compound & symmetry & case & theory & remark & result & measured \\
\hline
Li$_2$HfWO$_6$ & C2 & ε_[001] = -0.8%, uniaxial & DFT-PBE & doubtful & harmonic mean of the directional hole effective masses 1.696 m_e & - \\
Cu$_2$TlSe$_2$ & I4/mmm & - & DFT (r2SCAN) & - & enthalpy of formation -0.32 eV atom⁻¹ & formation enthalpy = -118.6 kJ/mol (298 K, EMF of cells with a Cu+ solid electrolyte) \\
SiO2 & Cmce & +1.5% uniaxial strain along [010] & MACE-MPA-0+D3(BJ) (machine-learned potential) & - & V/N 17.6 A^3/atom & unstrained SiO2 (P3221): volume = 12.55 Å³/atom (diffraction) \\
TiMnO$_3$-II & - & - & SCAN & not the ground state & largest atomic spin magnetic moment 4.453 Bohr magnetons & ordered moment = 3.9 μB (for Mn, 2 K, neutron diffraction) \\
NbOS & Cmmm & at 9 GPa & DFT (r2SCAN) & - & DOS near E$_F$ (about ±0.2 eV) 0.450 states/eV per atom & - \\
rutile SnO$_2$ & - & +1.6% (001) biaxial strain, out-of-plane dimension fixed & PET-MAD-S 1.6 (machine-learned potential) & - & strain energy per atom 7.631 meV/atom; ⟨σ$_∥$⟩ (tension positive) 6.037 GPa & - \\
ScAl2BN4 & P3m1 & on the lattice of GaAl2BN4 & revTPSS & - & harmonic mean of the directional hole effective masses 0.862 m_e & - \\
CsSrF$_3$ & Pm-3m & - & DFT-PBEsol & - & m$_e$* 0.46 m_e & - \\